Simulation summary

Within r2SCAN+rVV10, Pb2Bi2Cu2O4TeSe in Pmma is found to have a calculated band gap of 0.21 eV.
Within r2SCAN, Cd3BeS8 in R3, no. 146 is found to have a calculated least direct gap of 2.16 eV.
Ti6GaC in R-3, no. 148 was studied in r2SCAN, where its shear modulus equals 61 GPa and its Young's modulus equals 158 GPa.
Within HSE06, ScAlO3 perovskite in Pnma, no. 62 is found to have a calculated band gap of 6.57 eV.
NaGaGe2Se6 in Cc, no. 9 was studied in derived from HSE06, and from the study of doping limits (r2SCAN+rVV10, against HSE06's band edges), where its span between the two doping limits equals 0.93 eV.
Within r2SCAN, TaO2I in Cmcm is found to have a bulk modulus of 50 GPa.
Within r2SCAN, Ba3Sc10Ru8 in Cmcm, no. 63 is found to have a density of 5.22 g/cm³, an energy above competing phases of 22 meV/atom, a cohesive energy of 5.07 eV/atom and a states at Fermi level of 0.67 per eV per atom.
Hf4N4PoTe in P2/c was studied in HSEsol, where its formation energy equals -1.58 eV per atom.
Within r2SCAN, a Fe3Ga2(20-1) slab in C2/m, no. 12 is found to have a work function of 4.35 eV.
Experiment gives ZrCo (Pm-3m) a volume of 16.09 Å³/atom (diffraction). B33 ZrCo was studied in r2SCAN+rVV10, where its volume equals 16.2 Å³ per atom.
Within r2SCAN, the (213) surface of HfGa2Al in I4/mmm is found to have a work function of 4.05 eV.
Within r2SCAN, Nb15VAl7SiC8 in P3m1, no. 156 is found to have a volume of 14.3 Å³ per atom.
Be2GeSiN4 in I-4, no. 82 was studied in r2SCAN, where its electronic permittivity by r2SCAN equals 4.60.
Measurements on B2O3 (P3121) find a volume of 9.05 Å³/atom (diffraction). B2O3 in P-6, no. 174 was studied in r2SCAN, where its volume equals 15.8 Å³ per atom.
Y2GaHf3N3 in C2/m was studied in r2SCAN, where its volume equals 15.6 Å³ per atom.
Mg4Fe7In(SO4)8F8 in P-1 was studied in r2SCAN+U (remark: the magnetic order is undecided), where its largest atomic moment equals 3.51 μB, its magnetisation equals 0.08 T and its lead of parallel spins over the best other order equals -5 meV per magnetic atom.
Within r2SCAN, a Li14Zn12N13(012) slab in P1, no. 1 is found to have a surface energy of 1.18 J/m².
Within r2SCAN+rVV10, Li2CdSnS4 in C2, no. 5 is found to have a density of 3.34 g/cm³, an energy above competing phases of 43 meV/atom and a cohesive energy of 3.51 eV/atom.
Within r2SCAN, Ag2BeSnS4 in I-4, no. 82 is found to have a formation energy of -0.55 eV per atom.
AgTeO3 in P21/m was studied in r2SCAN, where its shear modulus equals 38 GPa and its Young's modulus equals 98 GPa.
Experimentally, Co3O4 (Fd-3m) has a formation enthalpy of -892 kJ/mol (298 K, thermochemical tables). Co3O4 in C2/m was studied in r2SCAN+U+rVV10, where its formation energy equals -1.06 eV per atom.
Interstitial carbon in Er2UPt9 in P4/mmm, no. 123 was studied in r2SCAN (remark: 4f moments left out), where its binding energy of one added C atom equals -1.25 eV, its volume that one added C atom takes up equals 10.5 Å³ and its change of the cell's net moment with one C atom added equals 3.54 μB.
Within r2SCAN+rVV10, CsTh2As2P in P6_3mc, no. 186 is found to have a volume of 32.0 Å³ per atom.
Within HSE06, Ca3TeO6 in R3, no. 146 is found to have a calculated least direct gap of 5.56 eV.
wurtzite BeTe in P63mc was studied in r2SCAN's harmonic phonons, and in part a learned potential's expansion of a structure that it relaxed and DFT didn't, where its zero-point shift of the gap, with r2SCAN's phonons equals -77 meV, its shift of the gap at 300 K from the static crystal's, with r2SCAN's phonons equals -128 meV and its change of the gap with temperature near 300 K, with r2SCAN's phonons equals -0.268 meV/K.
a Mg2Mo2C(0001) slab in P-3m1, no. 164 was studied in the study of adsorption in HSE06 (starting from r2SCAN's structures), where its adsorption energy of C by HSE06 equals 3.65 eV, its adsorption energy of O by HSE06 equals -1.48 eV and its adsorption energy of C less that of O by HSE06 equals 5.13 eV.
AlTi2Nb26S48 in P-31m, no. 162 was studied in r2SCAN, where its density equals 4.69 g/cm³, its energy above competing phases equals 0 meV/atom, its cohesive energy equals 5.52 eV/atom and its states at Fermi level equals 0.42 per eV per atom.
a half-Heusler LiGaSn(310) slab was studied in r2SCAN, where its surface energy equals 0.70 J/m².
Measurements on Li3AlP2 (Cmce) find a band gap of 2.75 eV (orthorhombic, approximate value). Li3AlP2 in Cmce, no. 64 was studied in DD-r2SCANH, where its calculated band gap equals 2.61 eV.
CuPt-ordered Ga2SbAs in R3m, no. 160 was studied in r2SCAN, where its magnetic moment equals 0.00 μB per atom.
Within r2SCAN, Li2Mg12ScInS16 in P4/mmm, no. 123 is found to have a magnetic moment of 0.00 μB per atom.
Ba(PF6)2 in P-42_1m, no. 113 was studied in HSE06+D3, where its calculated least direct gap equals 10.35 eV and its density equals 3.24 g/cm³.